First-principles data

When ReTc₅Sn₂As₁₂ [P4̄2m] is calculated with r2SCAN+rVV10, the average volume per atom is 17 Å³ per atom.
We ran r2SCAN+rVV10 on LuAuS₂ [R3̄m] and found that its average volume per atom is 25 Å³ per atom.
When In₂SbTe [R3̄m] is calculated with r2SCAN, the average volume per atom is 29 Å³ per atom.
When InSnF₃ [Cm] is calculated with rev-vdW-DF2, the average volume per atom is 21 Å³ per atom.
When In₃Ta₃O₆(BO₃)₂ [P31m] is calculated with r2SCAN+rVV10, the average volume per atom is 13 Å³ per atom.
We ran r2SCAN on Cs₂VSbO₆ [P2₁/m] and found that its average volume per atom is 19 Å³ per atom.
We ran r2SCAN+rVV10 on CsTaCl₆ (caesium hexachlorotantalate) [R3̄] and found that its average volume per atom is 28 Å³ per atom.
When K₂VF₇ [Cmme] is calculated with r2SCAN+rVV10, the average volume per atom is 15 Å³ per atom.
We ran r2SCAN+rVV10 on Na2ZrO3 [C2/c] and found that its average volume per atom is 12 Å³ per atom.
We ran r2SCAN on Zr₆AuBi [Pm3̄] and found that its average volume per atom is 22 Å³ per atom.
When CuTe2Br (P21/c) is measured, the volume is 28.44 Å³/atom (diffraction). We ran HSE06+D3 on CuTe₂Br [P2₁/c] and found that its average volume per atom is 27 Å³ per atom.
We ran r2SCAN+rVV10 on BaCaCl₈ [C2/m] and found that its average volume per atom is 29 Å³ per atom.